DFT results

DFT-r2SCAN gives Sr2AlO3H (space group I4mm) (at 6 GPa) a minimum optical phonon frequency ω_min at the Γ point (imaginary modes negative) of 142.3 cm⁻¹, an average high-frequency dielectric constant of 3.575, a long-wavelength refractive index n∞ averaged over polarisation directions of 1.891 and a birefringence (ne − no) of 0.029.

When unstrained SnSe2 (P-3m1) is measured, the thermal conductivity is 0.9 W/(m K) (single crystal, along c, 300 K, laser flash) and the thermal conductivity is 6.9 W/(m K) (single crystal, in the basal plane, 300 K, laser flash). r2SCAN+D3(BJ) gives 1T-SnSe2 (space group P-3m1) (+1.5% uniaxial strain along [11-20]) a minimum optical phonon frequency ω_min at the Γ point (imaginary modes negative) of 122.1 cm⁻¹, a lattice thermal conductivity at 300 K, averaged over x, y and z of 6.631 W m⁻¹ K⁻¹, an in-plane (⊥ c) lattice thermal conductivity at 300 K of 9.203 W m⁻¹ K⁻¹ and an average lattice thermal conductivity of the isotopically pure crystal at 300 K of 6.750 W m⁻¹ K⁻¹.

DFT-PBEsol predicts that Cu2CdSiSe4 (space group Pmn2_1) (uniaxial [010] strain of +3%) has a minimum optical phonon frequency ω_min at the Γ point (imaginary modes negative) of 39.55 cm⁻¹.

DFT-PBEsol predicts that LaHf2Al4 (space group I4/mmm) has a minimum optical phonon frequency ω_min at the Γ point (imaginary modes negative) of 64.45 cm⁻¹.

PET-OMat-S (machine-learned potential) gives Au5Ni (space group P4/mmm) a minimum optical phonon frequency ω_min at the Γ point (imaginary modes negative) of 40.01 cm⁻¹.

DFT-r2SCAN gives Hg6S3SeTe2 (space group P3m1) a minimum optical phonon frequency ω_min at the Γ point (imaginary modes negative) of 14.04 cm⁻¹.

DFT-r2SCAN gives La3AuGa2 (space group P4/mmm) ((001) in-plane biaxial strain of -1.5%) a minimum optical phonon frequency ω_min at the Γ point (imaginary modes negative) of 46.92 cm⁻¹.

DFT-PBEsol gives ordered Sn0.5Ge0.5As (space group I-42d) a minimum optical phonon frequency ω_min at the Γ point (imaginary modes negative) of 34.18 cm⁻¹.